First-principles data

| Crystal | Space group | System | experiment | Theory | Average volume per atom [Å3/atom] |
|---|---|---|---|---|---|
| GeSi₉ | Pbam | no spin | - | HSE06 hybrid DFT | 20.6 |
| ZnCu₂SiS₄ | P2₁/c | no spin | ZnCu2SiS4 (Pmn21): volume 18.26 Å³/atom (296 K, diffraction) | HSE06 hybrid DFT | 19.1 |